In experiments on SrCoO3 (Pm-3m), the net moment is 0.5 μB/atom (on a bulk sample). Calculations on cubic perovskite SrCoO3 (Pm-3m) (-2.4% biaxial strain in the (001) plane) with GGA-PBEsol yield a net spin moment of 0.5 μ_B/atom.

Calculations on MoVSe<sub>4</sub> (P-6m2) (at the lattice parameters of MoVS<sub>4</sub>) with GGA-PBE yield a net spin moment of 0.1 μ_B/atom.

With GGA-PBEsol, we obtain for Ag<sub>3</sub>Co<sub>3</sub>Sn<sub>2</sub> (R-3m) a net spin moment of 0.4 μ_B/atom.

With vdW-DF-C09, we obtain for MnSbTe<sub>3</sub> (C2/m) a net spin moment of 0.0 μ_B/atom.

Calculations on Ni<sub>2</sub>PtPd (C2/m) (biaxially strained by -1% in the (001) plane) with GGA-PBEsol yield a net spin moment of 0.5 μ_B/atom.

With SCAN, we obtain for Fe2CuPtB4 (Pm) a net spin moment of 0.4 μ_B/atom.

Calculations on Fe<sub>2</sub>CoAl (P4/mmm) (+4.5% shear deformation between [110] and [001]) with GGA-PBEsol yield a net spin moment of 1.4 μ_B/atom.

With GGA-PBEsol, we obtain for CaY<sub>2</sub>CrO<sub>6</sub> (R-3) (P = 12 GPa) a net spin moment of 0.2 μ_B/atom.